Calculated properties

Task: estimate the DFT (PBEsol) result for tetragonal TiHfSr2O6 in I4/m, #87.
Answer: unit-cell parameter a 5.600 Å and c 8.042 Å

Task: estimate the DFT (PBE) result for cubic AlPtMo6 in Pm-3, #200.
Answer: unit-cell parameter a 4.988 Å

Q: What does DFT (PBEsol) give for titanium replacing hafnium in C15 Mo2Hf (1 in 8)?
A: The unit-cell parameter a is 7.471 Å, the average nearest-neighbor distance at the 16-coordinate dopant site is 3.120 Å and the lattice volume change on a per-atom basis is -0.725 %.

Q: What does DFT (PBEsol) give for a (110) film of HfRu (about 11 Å thick)?
A: The unit-cell parameter a is 3.203 Å, the b lattice parameter is 4.529 Å, the mean nearest-neighbor separation is 2.717 Å and the thickness excluding van der Waals radii is 9.086 Å.

Task: estimate the DFT (PBEsol) result for chalcopyrite GaAgTe2.
Answer: unit-cell parameter a 6.262 Å, c 12.14 Å, calculated density 6.038 g/cm3, mean nearest-neighbor separation 2.662 Å and minimum interatomic distance 2.639 Å
Measurements on it find a = 6.301, c = 11.96 Å (chalcopyrite, 298 K) and a density of 6.05 g/cm³ (chalcopyrite, X-ray).

Task: estimate the DFT (PBEsol) result for arsenic replacing silicon (10-fold site) in rhombohedral PdRuSi4 in R-3m, #166 (3.57% As).
Answer: unit-cell parameter a 4.017 Å, c 19.77 Å, average nearest-neighbor distance at the 10-coordinate dopant site 2.716 Å and lattice volume change on a per-atom basis 0.636 %

Q: What does DFT (LDA) give for tetragonal InSc2N3 in I4/mmm, #139?
A: The unit-cell parameter a is 3.175 Å, the c is 13.58 Å, the calculated density is 5.987 g/cm3, the mean nearest-neighbor separation is 2.199 Å and the mean separation ⟨d⟩ between indium and its 6 closest neighbors is 2.274 Å.

Q: What does DFT (PBE) give for orthorhombic Ni3CoSi8 in Pmmm, #47?
A: The unit-cell parameter a is 3.824 Å, the b lattice parameter is 5.406 Å and the c is 7.648 Å.

Task: estimate the DFT (PBE) result for YInN2 in I41/amd.
Answer: unit-cell parameter a 4.886 Å, c 9.351 Å, calculated density 6.894 g/cm3, mean nearest-neighbor separation 2.323 Å and minimum interatomic distance 2.308 Å

Q: What does DFT (PBEsol) give for antimony replacing germanium in monoclinic SnGeSi2O8 in C2, #5 (1 in 4)?
A: The unit-cell parameter a is 7.257 Å, the b lattice parameter is 7.011 Å, the c is 7.397 Å, the average nearest-neighbor distance at the 4-coordinate dopant site is 1.979 Å and the lattice volume change on a per-atom basis is 2.150 %.

Q: What does rev-vdW-DF2 give for trigonal Mo4S5Se3 in P3m1, #156?
A: The unit-cell parameter a is 3.217 Å and the c is 25.17 Å.

Q: What does DFT (PBEsol) give for tetragonal Al2AgCo in P4/mmm, #123 (under -2.4% of biaxial strain in the (001) plane (on the ordered crystal's own axes))?
A: The unit-cell parameter a is 2.786 Å and the c is 6.952 Å.

Task: estimate the DFT (PBE) result for L12 Pt3Ni in Pm-3m.
Answer: unit-cell parameter a 3.878 Å

Task: estimate the PBE+D3(BJ) result for trigonal PtZrS4 in P3m1, #156.
Answer: unit-cell parameter a 3.588 Å and c 10.96 Å

Q: What does DFT (PBE) give for rhombohedral CdHgCs4Te2 in R-3m, #166 (under -2% of biaxial strain in the (0001) plane ({111} on the underlying cubic axes))?
A: The unit-cell parameter a is 6.330 Å and the c is 31.90 Å.

Task: estimate the DFT (r2SCAN) result for rock salt SrS.
Answer: unit-cell parameter a 6.047 Å, calculated density 3.596 g/cm3, mean nearest-neighbor separation 3.023 Å and mean separation ⟨d⟩ between sulfur and its 6 closest neighbors 3.023 Å
Experiment gives it a = 6.02 Å and a density of 3.643 g/cm³.